Simulation summary

| compound | symmetry | case | functional | remark | result | experiment |
|---|---|---|---|---|---|---|
| YLuAl2O6 | P-3m1 | +2.4% uniaxial strain along [0001] | r²SCAN | - | electron effective mass m* 0.39 m_e | - |
| C$_2$SiW | Pm | - | LDA | - | crystallographic density D$_x$ 8.665 g/cm³; mean nearest-neighbor separation 1.902 Å; length of lattice vector a 5.613 Å; b-axis lattice constant 3.097 Å; c-axis lattice parameter 13.02 Å; lattice angle β of the conventional cell 92.27 ° | - |
| Cd2STe | P3m1 | - | PBE+D3 | - | volume 30.2 Å3/atom | - |
| Cd$_3$MgTe$_4$ | Cm | -1.2% biaxial strain in the (010) plane | PBEsol | - | distance from cadmium to the furthest atom in its first coordination sphere 2.797 Å; strain perpendicular to the (010) plane 1.293 % | - |
| B$_3$Fe$_4$LuO$_{10}$ | Cm | - | PBE+U | - | E$_f$ -2.45 eV atom⁻¹ | - |
| Mn2S3 | R-3c | - | PBE | not the ground state | magnetization M 0.80 μB/atom | - |
| Ge$_2$MgO$_6$Zn | R3 | -2% biaxial strain in the (0001) plane | PBEsol | - | volume 9.6 Å3/atom | - |
| AgAlC$_2$Mn$_6$ | P4/mmm | - | r²SCAN | doubtful | volume 12.7 Å3/atom | - |
| CNNbV | R3m | - | PET-OMat-S (machine-learned potential) | - | volume 10.2 Å3/atom | - |
| rutile O$_2$Ti | - | -0.75% biaxial strain in the (001) plane | PBEsol | without LO-TO splitting | highest Γ-point phonon frequency 809 cm⁻¹ | unstrained O2Ti (rutile, P42/mnm): highest zone-centre phonon 826 cm⁻¹ (Raman) |
| rutile CrO$_2$ | - | +1.5% uniaxial strain along [001], other dimensions held | LDA | - | theoretical band-gap energy 0.00 eV | - |
| Al$_3$Pt | C2/m | - | PBEsol | - | E$_f$ -0.49 eV atom⁻¹ | - |
| Al$_2$CuO$_4$ spinel | - | - | PBEsol | not the ground state | crystallographic density D$_x$ 4.563 g/cm³; mean nearest-neighbor separation 1.918 Å; length of lattice vector a 8.085 Å; ⟨d$_{NN}$⟩ (Cu site, 4-fold coordination) 1.949 Å | density 4.625 g/cm³ (spinel, X-ray density), a = 8.083 Å (X-ray diffraction) |
| cubic perovskite CaSnO3 | Pm-3m | - | PBEsol | - | electron effective mass m* 0.22 m_e | - |
| SnO2 | P6222 | - | LDA | - | volume 21.7 Å3/atom | SnO2 (P42/mnm): volume 11.91 Å³/atom (diffraction) |
| La$_2$MnO$_6$Sn | C2/m | - | PET-OMat-S (machine-learned potential) | - | bulk modulus B 126 GPa | - |
| HfO$_4$Sn | I4$_1$/a | - | PBEsol | without LO-TO splitting | highest Γ-point phonon frequency 718 cm⁻¹ | - |
| sapphire (Al$_2$O$_3$) | - | - | PBE | - | ε$_s$ 10.8 | static permittivity 9 (corundum, 298 K, at 60 Hz) |
| Ag$_3$Ni | Pnnm | - | PBE | - | volume 16.1 Å3/atom | - |
| BP | F-43m | on the lattice of BAs | HSE06@PBE | - | theoretical band-gap energy 2.14 eV | unstrained BP (F-43m): band gap 2.0 eV (298 K) |
| Mg$_3$Se$_4$Zn | R-3m | +2.25% shear strain between [0001] and [1-100] | PBEsol | - | elastic strain energy 1.291 meV/atom; shear stress 0.936 GPa | - |
| Ga8N5As3 | P3m1 | - | PBE | doubtful: it includes the strain energy of another functional's geometry | E$_f$ 0.15 eV atom⁻¹ | - |
| MnCoB2 | Pmn21 | +1.6% uniaxial strain along [100] | LDA | - | average DOS within approximately ±0.2 eV of the Fermi level 0.568 states/eV per atom; electron spin polarization in an energy window around E$_F$ -44.27 %; maximum site-projected spin moment 1.574 Bohr magnetons | - |
| Mg2CdZnO4 | P3m1 | +6.75% shear strain between [1-100] and [0001] | GW (G0W0 from PBE) | - | theoretical direct band gap 2.047 eV | - |
| Cu6InSn | P4/mmm | - | PBE | doubtful | average DOS within approximately ±0.2 eV of the Fermi level 0.325 states/eV per atom | - |
| rock-salt ClTl | - | - | PBE+SOC | - | reciprocal of the direction-averaged inverse hole effective mass 0.503 m_e | ClTl (phase not stated): hole mass 0.98 m_e (transverse, polaron mass, 100 ellipsoid, at 5 K or lower, cyclotron resonance) |
| La$_3$NY | Pm-3m | on the lattice of La3InN | r²SCAN | - | average DOS within approximately ±0.2 eV of the Fermi level 0.844 states/eV per atom | - |
| C$_2$CdPt | P4/nmm | at 10 GPa | PET-OMat-S (machine-learned potential) | doubtful: it relaxed to a cell whose proportions differ from the given one's by over 8% | volume 12.9 Å3/atom | - |
| B2 AgMg | Pm-3m | - | LDA | - | average DOS within approximately ±0.2 eV of the Fermi level 0.269 states/eV per atom; mean magnitude of the group velocity on the Fermi surface 13.02 10⁵ m/s; directionally averaged bare plasma frequency 8.738 eV; direction-averaged resistivity scaling figure of merit (ρ$_{0λ}$) 8.860 10⁻¹⁶ Ω m² | - |
| CsCl-type AgSc | - | - | r²SCAN | - | elastic stiffness c44 47.94 GPa; Voigt-Reuss-Hill Poisson ratio ν$_{VRH}$ 0.336; isotropic aggregate V$_P$ 4.582 km s⁻¹; speed of sound (shear waves, polycrystal) 2.278 km s⁻¹; elastic Debye temperature θ$_D$ 280.6 K | - |
| CdIn2Se2Te2 | C2 | - | PBE | - | bulk modulus B 24 GPa | - |
| Ta2Ru3Ni3 | Pmmm | - | PET-OMat-S (machine-learned potential) | - | volume 13.6 Å3/atom | - |